1. ordered Ba0.5Sr0.5SnS3 (space group Amm2, orthorhombic): LDA mean atomic volume 23 Å3/atom
2. LaYO2H2 (space group P-4m2): r²SCAN mean atomic volume 14 Å3/atom
3. LaYO3 (space group P63/mmc, hexagonal): r²SCAN mean atomic volume 17 Å3/atom
4. Ta2NbWRu2 (space group Cmmm, orthorhombic), at a pressure of 5 GPa: MACE-MPA-0 (machine-learned potential) mean atomic volume 16 Å3/atom
5. NaYO2 (space group P63/mmc, hexagonal), +1% uniaxial deformation along [11-20]: PET-OMat-S (machine-learned potential) mean atomic volume 14 Å3/atom; vs expt.: unstrained NaYO2 (C2/c): volume 13.62 Å³/atom (diffraction)
6. Cd3Hg2Te5 (space group R3m): r2SCAN+rVV10 mean atomic volume 35 Å3/atom
7. Sr3Ti2ZrO9 (space group P-3m1, trigonal): HSE mean atomic volume 13 Å3/atom
8. CaCuNiP2 (space group I-4m2, tetragonal): PET-OMat-S (machine-learned potential) mean atomic volume 15 Å3/atom
9. Lu2Te3 (space group P21/m, monoclinic): PET-MAD-S 1.6 (machine-learned potential) mean atomic volume 33 Å3/atom
10. elpasolite Cs2NaInBr6: HSE mean atomic volume 36 Å3/atom
11. ordered Sn0.25Si0.75 (space group Cmcm, orthorhombic): SCAN+rVV10 mean atomic volume 23 Å3/atom
12. ordered SrTe0.75S0.25 (space group Pm-3m, cubic): PET-OMat-S+D3(BJ) (machine-learned potential) mean atomic volume 34 Å3/atom
13. Ga2SeS (space group P3m1), +0.5% uniaxial strain along [1-100]: r2SCAN+D4 mean atomic volume 23 Å3/atom
14. Mg2Lu3In (space group P-3m1, trigonal): HSE mean atomic volume 26 Å3/atom
15. Ca3GeN3 (space group R-3, rhombohedral): optB88-vdW mean atomic volume 16 Å3/atom
16. ZnO (space group P3m1, trigonal), under biaxial strain of +2.4% in the (0001) plane: Tersoff (force field) mean atomic volume 12 Å3/atom; vs expt.: unstrained ZnO (P63mc): volume 11.90 Å³/atom (293 K, diffraction)
17. Mg2Zn3Al (space group R-3m, rhombohedral), under biaxial strain of +1.6% in the (0001) plane: N12 mean atomic volume 17 Å3/atom
18. CsK2Sb (space group Fm-3m), -2% biaxial strain in the (001) plane: BEEF-vdW mean atomic volume 43 Å3/atom
19. ZrSn2N4 (space group R3m, rhombohedral): r²SCAN mean atomic volume 13 Å3/atom
20. AgAlS2 (space group Pna21), at 6 GPa: LDA mean atomic volume 19 Å3/atom; vs expt.: AgAlS2 (P3m1) at ambient pressure: volume 18.14 Å³/atom (diffraction)
21. Rb2LaBiS4 (space group P2/m, monoclinic): LDA mean atomic volume 28 Å3/atom
22. MgB (space group R-3m, rhombohedral): r2SCAN+rVV10 mean atomic volume 13 Å3/atom
23. V3Te (space group Pm-3n, cubic): LDA mean atomic volume 14 Å3/atom
24. InGa6P7 (space group R3m, rhombohedral), under biaxial strain of +1% in the (0001) plane: GFN1-xTB (tight binding) mean atomic volume 23 Å3/atom
25. Pt4GaSn (space group P4/mmm, tetragonal): HSE mean atomic volume 18 Å3/atom
26. Cu3P (space group Pm-3m, cubic): LDA mean atomic volume 20 Å3/atom; vs expt.: Cu3P (P63cm): volume 12.61 Å³/atom (diffraction)
27. ordered Hg0.5Mg0.5Se (space group Pmc21, orthorhombic), under biaxial strain of +2.4% in the (001) plane: vdW-DF3-opt1 mean atomic volume 28 Å3/atom
28. KBr2Cl (space group R-3m): rSCAN mean atomic volume 45 Å3/atom
29. SrYIr4 (space group F-43m, cubic): GGA-PBEsol mean atomic volume 18 Å3/atom
30. Ba3Te (space group C2/m, monoclinic): HSE mean atomic volume 59 Å3/atom
31. In7PAs6 (space group R3m, rhombohedral), at a pressure of 4 GPa: GGA-PBEsol mean atomic volume 26 Å3/atom
32. rocksalt YP (space group Fm-3m, cubic): r²SCAN mean atomic volume 23 Å3/atom; vs expt.: volume 22.57 Å³/atom (diffraction)